formula  space group  system  lab value  functional  remark  result
Al₂InGa₃N₆  P31m  -  -  DFT (PBEsol)  -  elastic stiffness constant C33 348.3 GPa; elastic stiffness constant C44 86.77 GPa; highest phonon frequency at q = 0 for the cell used in the calculation 728.4 cm-1; ν_VRH 0.269; calculated Vickers hardness (empirical relation) 15.06 GPa; longitudinal sound speed in the polycrystalline material 7.582 km s⁻¹
HfWO₄(010) surface  Cmmm  thickness t = 13.9 Å  -  DFT (PBEsol)  -  E_surf 0.95 J m-2
ThRhSi₃  I4mm  -  -  DFT (r2SCAN)  -  DOS within ~0.2 eV of EF 0.318 states/eV per atom
TiNbRu₄Al₂  R3̄m  v_Al× defect, 32-atom simulation cell, with respect to the elemental phases  -  MACE-MPA-0 (machine-learned potential)  -  defect formation energy 4.36 eV
NaIn2  P6/mmm  (10-11) surface, 11.1 Å film  -  PBE+D3  -  work function 3.32 eV
ZrMoSi  Fmmm  neutral Zr vacancy, 24-atom cell  -  DFT (PBE)  -  DOS within ~0.4 eV of EF 0.710 states/eV per atom
TaN  -  (10-10) film, about 7 Å thick, with Nb for the outermost Ta  -  revPBE  -  work function 3.87 eV
naquite (FeSi)  -  (001) face, thickness t = 4.4 Å  -  DFT (r2SCAN)  doubtful  E_surf 2.66 J m-2
Zr₄Nb₂C₃N₃  Pm  -  -  DFT (PBE)  -  DOS within ~0.4 eV of EF 0.287 states/eV per atom
ordered InSe₀.₅S₀.₅  P3̄m1  2D form, layer count 3  -  PBEsol+D3  -  electron band mass 0.16 m_0
CuSnO2  P4mm  -  -  DFT-LDA  -  DOS within ~0.2 eV of EF 0.391 states/eV per atom; mean Fermi velocity ⟨vF⟩ 3.623 10⁵ m/s
CaPdBr₆  R3̄  Ag_Pd defect, on 1 of 4 sublattice sites  -  DFT (r2SCAN)  doubtful: it includes the strain energy of another functional's geometry  ΔE_sub 1.70 eV
Mg₂HgZnTe₄  R3m  -  -  PET-MAD-S 1.6 (machine-learned potential)  -  G_Hill 14.61 GPa; aggregate Young's modulus Y (VRH) 38.90 GPa; elastic stiffness constant C11 61.59 GPa; elastic stiffness constant C12 27.82 GPa; elastic stiffness constant C13 24.60 GPa; elastic stiffness constant C33 69.35 GPa
chalcopyrite CuGaSe₂  -  -  volume 21.76 Å³/atom (293 K, diffraction)  PBE+U  -  atomic volume 23.0 Å^3/atom
GeSi5  Imm2  -  -  DFT (PBE)  doubtful: it includes the strain energy of another functional's geometry  formation energy per atom 0.02 eV per atom
ScInSiGeO7  P1  neutral Ge interstitial, 33-atom cell  -  HSE03  -  computed widest band gap in the vicinity of the Fermi level 2.979 eV; computed HOMO-LUMO gap 2.979 eV
B20 CoSi  -  In_Si defect, on 1 of 16 sublattice sites  -  DFT (PBE)  doubtful  ΔE_sub 2.63 eV
ordered In₀.₂Ga₀.₈Sb(112̄0) surface  R3m  thickness t = 6.6 Å  -  DFT (PBEsol)  doubtful  work function 4.60 eV
In8RuP6As3  Cm  close pair  -  DFT (PBE)  doubtful: it includes the strain energy of another functional's geometry  pair interaction energy (negative = attractive) -0.282 eV
CsCl-type IrAl  -  Ir_Al× defect, Al-rich case, periodic cell with 32 atoms  -  DFT (PBEsol)  -  defect formation energy 5.66 eV
W₂Mo₂S₅Se₃  P3m1  W_Mo× defect (site 1 of 2), 36-atom supercell  -  PBE+D3(BJ)  -  avg. 1NN radial relaxation around the defect (+ outward, − inward) 0.000 angstrom; largest atomic shift in the host crystal 0.005 angstrom
WRe₂O₉  P4/mmm  -  -  DFT (r2SCAN)  -  lattice constant a 3.779 angstrom; c-axis length 11.34 angstrom
Ti₂PbBiO₆  R3  2D form, layer count 2  -  DFT (r2SCAN)  -  DOS within ~0.2 eV of EF 0.138 states/eV per atom
TiNbSi₄(010) surface  Amm2  thickness t = 7.0 Å  -  PBE+D2  -  work function 4.57 eV